Calculated properties

At the MS2 level, Ga3Al2BAs6 (space group P3m1, trigonal) shows a formation energy of -0.3 eV/atom.
At the PBEsol level, YSc2InN4 (space group P4/mmm) shows a formation energy of -1.4 eV/atom.
According to r2SCAN+D3(BJ)-ATM, InGa2Al3As6 (space group P3m1) (remark: doubtful: it includes the strain energy of another functional's geometry) has a formation energy of -0.5 eV/atom.
At the HSE06 level, Cd2SnO4 (space group C2/m) (remark: doubtful: it includes the strain energy of another functional's geometry) shows a formation energy of -1.3 eV/atom.
Experiment gives TiCu4 (Pnma) a formation enthalpy of -27.65 kJ/mol (calorimetry). At the r2SCAN level, β′-TiCu4 shows a formation energy of -0.1 eV/atom.
According to r2SCAN, In3Ga2AlP6 (indium gallium aluminum phosphide) (space group P3m1, trigonal) has a formation energy of -0.4 eV/atom.
According to r2SCAN, Ba2SrMg2P4 (barium strontium magnesium phosphide) (space group C2/m, monoclinic) has a formation energy of -1.2 eV/atom.
At the PBEsol level, RbNaAuAs (rubidium sodium gold arsenide) (space group Ama2, orthorhombic) shows a formation energy of -0.4 eV/atom.
According to HSE06, CdZnTe2 (cadmium zinc telluride) (space group R3m, rhombohedral) (remark: doubtful: it includes the strain energy of another functional's geometry) has a formation energy of -0.6 eV/atom.
According to r2SCAN+D3(BJ), Cs2BaZn2Se4 (cesium barium zinc selenide) (space group C2/m, monoclinic) (remark: doubtful: it includes the strain energy of another functional's geometry) has a formation energy of -1.4 eV/atom.
According to PBEsol+D3(BJ), BaGa2Se2Te2 (space group Cccm, orthorhombic) (remark: doubtful: it includes the strain energy of another functional's geometry) has a formation energy of -0.8 eV/atom.
Experimentally, SrSi2 (I41/amd) has a formation enthalpy of -120.9 kJ/mol (298 K, Knudsen effusion mass spectrometry and weight loss). At the rev-vdW-DF2 level, SrSi2 (strontium silicide) (space group Pnma, orthorhombic) (remark: doubtful: it includes the strain energy of another functional's geometry) shows a formation energy of -0.3 eV/atom.
According to PET-OMat-S (machine-learned potential), Ba3Sr3P3I2Cl (space group Cm, monoclinic) has a formation energy of -1.6 eV/atom.
At the PBEsol level, the Ti-Ru compound Ti5Ru (space group P4/mmm, tetragonal) shows a formation energy of -0.2 eV/atom.
At the r2SCAN+D3(BJ)+SOC level, TaNb2S6H3 (space group Cm, monoclinic) shows a formation energy of -1.1 eV/atom.
According to HSE06, the Hf-Ti-Mo-Ni compound HfTiMoNi (space group P4mm, tetragonal) has a formation energy of -0.2 eV/atom.
At the WC level, MoAlC (space group P4/nmm) (remark: doubtful: it includes the strain energy of another functional's geometry) shows a formation energy of 0.1 eV/atom.
At the HSE06 level, YTeO (space group Cmce, orthorhombic) shows a formation energy of -2.4 eV/atom.
At the PET-OMat-S+D3(BJ) (machine-learned potential) level, In3Ga3S3TeSe2 (space group P31m, trigonal) shows a formation energy of -0.5 eV/atom.
According to PBEsol, Ga2BP3 (space group P3m1, trigonal) has a formation energy of -0.2 eV/atom.
At the LDA level, LaCo2Ga2 (space group I4/mmm) (remark: doubtful: it includes the strain energy of another functional's geometry) shows a formation energy of -0.4 eV/atom.
According to PBEsol, BeZnS2 (space group P-4m2) has a formation energy of -0.9 eV/atom.
At the r2SCAN-L level, CaHfF6 (calcium hafnium fluoride) (space group Fm-3m, cubic) shows a formation energy of -4.0 eV/atom.
According to r2SCAN+D3(BJ), Fr2Cu2TiTe4 (space group C222) has a formation energy of -0.8 eV/atom.